Calculated properties

compound & symmetry & system & theory & remark & magnetic moment [Bohr magnetons per atom] & experiment \\
\hline
L10 CoPt & - & 120° spin spiral & DFT (LDA) & - & 0.0 & CoPt (P4/mmm): net moment 1.2 μB/atom \\
Ba$_{2}$N$_{2}$Ni & I4/mmm & - & hybrid DFT (HSE06) & - & 0.4 & - \\
Co$_{2}$PdSi$_{2}$ & P3m1 & same cell size and shape as Co$_{2}$NiSi$_{2}$ & BEEF-vdW & - & 0.2 & - \\
Co$_{2}$Cu$_{3}$ & R$\bar{3}$m & - & HSE12s & - & 0.8 & - \\
PtNi2 & P-3m1 & - & LDA (VWN) & - & 0.5 & - \\
Ga$_{2}$MnPt & P4/mmm & - & WC & not the ground state & 0.5 & - \\
AsIrO$_{8}$Tl$_{2}$ & Cmmm & - & DFT (PBEsol) & - & 0.1 & - \\
Cu$_{2}$Si$_{2}$U & P4/nmm & biaxial ε$_{∥}$ = +3%, (100) plane & DFT (PBEsol) & - & 0.5 & Cu2Si2U (I4/mmm): net moment 0.35 μB/atom (at 2 K, by magnetisation measurements, on a single crystal) \\
Co$_{2}$MnZn$_{3}$ & Cmmm & biaxial ε$_{∥}$ = -0.5%, (001) plane & DFT (r2SCAN) & - & 1.0 & - \\
CrPt & Pmma & - & PBEsol+SOC & - & 0.0 & - \\
Cr$_{2}$FeNi$_{3}$ & P4/mmm & - & DFT (PBEsol) & - & 0.6 & - \\
NpIr2Si2 & P4/nmm & +2.25% uniaxial strain along [001] & WC & not the ground state & 0.7 & - \\
IrNb$_{2}$O$_{8}$Ru & Imm2 & (001)-plane biaxial strain: +1.5%, cell clamped out of plane & DFT (LDA) & - & 0.1 & - \\
Al$_{2}$B$_{2}$Fe$_{2}$Pd & Cmmm & biaxial ε$_{∥}$ = -2.4%, (001) plane & HISS & - & 0.6 & - \\
FeCr2S4 & Fd-3m & +1% uniaxial strain along [001] & DFT (LDA) & - & 0.3 & unstrained FeCr2S4 (spinel, Fd-3m): saturation moment per atom 0.227 μB \\
VNbTaO6 & P42nm & spins ferromagnetic & DFT (PBEsol) & - & 0.3 & - \\
Ba3Ta2CrO9 & P-3m1 & - & hybrid DFT (HSE06) & - & 0.1 & - \\
manganese sulfide & P4$_{2}$/mnm & - & mTASK & - & 0.0 & - \\
L10 NiFe & P4/mmm & - & WC & not the ground state & 0.0 & Fe0.5Ni0.5 (alloy, Fm-3m): saturation moment per atom 1.65 μB (magnetisation) \\
C$_{2}$CrFeNa$_{6}$O$_{14}$Si$_{2}$ & Pm & applied [010]–[100] shear of +2.25% & MN12-SX & not the ground state & 0.3 & - \\
CoCuF$_{6}$Rh & P312 & uud spin arrangement & LDA+U & - & 0.1 & - \\
Br$_{4}$CrLi$_{2}$ & C2/m & biaxial ε$_{∥}$ = +1.6%, (010) plane & DFT (PBEsol) & - & 0.0 & - \\
C$_{30}$H$_{15}$IN$_{9}$ & P1 & - & DFT (LDA) & - & 0.0 & - \\
vacancy-ordered double perovskite potassium hexabromoosmate & - & +2% [111] uniaxial strain, lateral dimensions fixed & DFT (r2SCAN) & - & 0.2 & - \\